Computed values

We ran HSE06@PBE on β-Li3N in P63/mmc (+2.25% biaxial strain in the (10-10) plane) and found that its calculated direct gap E$_{g}$,dir is 3.353 eV. Measurements on PbTe (Fm-3m) find a smallest direct gap of 0.32 eV (rocksalt, 300 K). We ran HSE03 on altaite (lead telluride) and found that its calculated direct gap E$_{g}$,dir is 0.939 eV. We ran HSE06 on Sn$_{2}$HfZrO$_{6}$ in P4/mmm, tetragonal and found that its calculated direct gap E$_{g}$,dir is 2.693 eV. We ran HSE03 on hafnium germanate in Cmmm, orthorhombic and found that its calculated direct gap E$_{g}$,dir is 2.906 eV. When aluminum tantalate in P$\bar{4}$m2, tetragonal (under 12 GPa) is calculated with r²SCANh, the calculated direct gap E$_{g}$,dir is 4.392 eV. In the lab, unstrained TlCl (Pm-3m) shows a smallest direct gap of 3.42 eV. We ran HSE06@PBE on TlCl in Cmcm (+1% biaxial strain in the (100) plane, other dimensions held) and found that its calculated direct gap E$_{g}$,dir is 2.972 eV. When CdZnIn4O8 in F-43m is calculated with MS2, the calculated direct gap E$_{g}$,dir is 1.326 eV. Experiment gives unstrained AlP (F-43m) a smallest direct gap of 3.62 eV. We ran r2SCAN on 2H-aluminum phosphide (biaxial ε$_{∥}$ = +1%, (0001) plane) and found that its calculated direct gap E$_{g}$,dir is 2.756 eV. We ran PBE0@PBE on Cs$_{2}$Au$_{2}$I$_{3}$Cl$_{3}$ in Fmm2, orthorhombic (-3.6% axial strain along [001] at fixed cross-section) and found that its calculated direct gap E$_{g}$,dir is 1.697 eV. When Mg$_{2}$GeSiN$_{4}$ in P2$_{1}$, monoclinic is calculated with PBEsol, the calculated direct gap E$_{g}$,dir is 3.574 eV. We ran HSE06@PBE on ordered In$_{1.5}$Al$_{0.5}$O$_{3}$ in R3, rhombohedral and found that its calculated direct gap E$_{g}$,dir is 3.148 eV. We ran HSE06@PBE on SnGeSeS3 in P1 and found that its calculated direct gap E$_{g}$,dir is 2.715 eV. In the lab, Ba2BiTaO6 (R-3) shows a band gap of 3.2 eV (film, 40 nm, optical absorption). When rhombohedral double perovskite Ba$_{2}$BiTaO$_{6}$ is calculated with PBEsol, the calculated direct gap E$_{g}$,dir is 2.488 eV. We ran PBEsol on Li$_{4}$YTaO$_{6}$ in C2, monoclinic (+2.4% axial strain along [100] at fixed cross-section) and found that its calculated direct gap E$_{g}$,dir is 3.957 eV. We ran HSE06@PBE on carbon dioxide in P6$_{4}$22, hexagonal and found that its calculated direct gap E$_{g}$,dir is 8.777 eV. As measured, HfO2 (phase not stated) has a smallest direct gap of 5.9 eV. When anatase hafnium oxide is calculated with BLYP, the calculated direct gap E$_{g}$,dir is 4.491 eV. When W4S5Se3 in Pm (Pm order with 45% unlike pairs) is calculated with r²SCAN0, the calculated direct gap E$_{g}$,dir is 2.630 eV. When InGa$_{3}$TeSe$_{3}$ in P3m1, trigonal (biaxial ε$_{∥}$ = +1%, (0001) plane) is calculated with HSE06, the calculated direct gap E$_{g}$,dir is 0.595 eV. When Cs$_{4}$H$_{4}$Se$_{3}$SO$_{16}$ in P1, triclinic is calculated with HSE06@PBE, the calculated direct gap E$_{g}$,dir is 5.758 eV. We ran PBEsol on ordered W$_{0.5}$Mo$_{0.5}$O$_{3}$ in Pmm2, orthorhombic (uniaxial strain ∥ [100]: -1.5%) and found that its calculated direct gap E$_{g}$,dir is 0.757 eV. When a sheet of SnS is calculated with r2SCAN (remark: doubtful: it relaxed to a cell whose proportions differ from the given one's by over 8%), the calculated direct gap E$_{g}$,dir is 2.104 eV. We ran PW91 on ordered Zr$_{0.25}$Hf$_{0.75}$O$_{2}$ in Cm, monoclinic (with the lattice vectors of ZrTi$_{3}$O$_{8}$) and found that its calculated direct gap E$_{g}$,dir is 4.784 eV. We ran rVV10 on GeBi$_{3}$InTe$_{7}$ in P3m1, trigonal and found that its calculated direct gap E$_{g}$,dir is 0.509 eV. When TlRbH$_{2}$ in P4/mmm, tetragonal is calculated with vdW-DF-C09, the calculated direct gap E$_{g}$,dir is 1.128 eV. When Rb$_{2}$SnO$_{2}$ in P2$_{1}$2$_{1}$2$_{1}$, orthorhombic (-1.5% (001) biaxial strain, out-of-plane dimension fixed) is calculated with PBE, the calculated direct gap E$_{g}$,dir is 2.295 eV. In experiments on unstrained PbO (P4/nmm), the smallest direct gap is 2.84 eV (300 K, optical absorption). We ran vdW-DF-cx on alpha-PbO in P4/nmm (+0.75% biaxial strain in the (001) plane) and found that its calculated direct gap E$_{g}$,dir is 2.192 eV. When GaAlO3 (alloy, R-3c) is measured, the band gap is 6.45 eV (film, XPS energy-loss onset). When GaAlO$_{3}$ in R3c, rhombohedral is calculated with AM05, the calculated direct gap E$_{g}$,dir is 3.797 eV. We ran PBEsol on HfTiC2O8 in I-4m2 (at 1.5 GPa) and found that its calculated direct gap E$_{g}$,dir is 2.394 eV. We ran PBE on Rb$_{2}$PtC$_{2}$ in P$\bar{3}$m1, trigonal (with the lattice vectors of K$_{2}$PtC$_{2}$) and found that its calculated direct gap E$_{g}$,dir is 1.220 eV. We ran r2SCAN on marcasite-type osmium diphosphide in Pnnm, orthorhombic and found that its calculated direct gap E$_{g}$,dir is 1.204 eV. We ran HSE06@PBE on lithium strontium orthosilicate in P3$_{1}$21, trigonal and found that its calculated direct gap E$_{g}$,dir is 6.723 eV. We ran HSE06@PBE on ordered Cd$_{0.5}$Zn$_{0.5}$S in P$\bar{4}$m2, tetragonal (biaxial ε$_{∥}$ = -0.5%, (110) plane) and found that its calculated direct gap E$_{g}$,dir is 2.340 eV.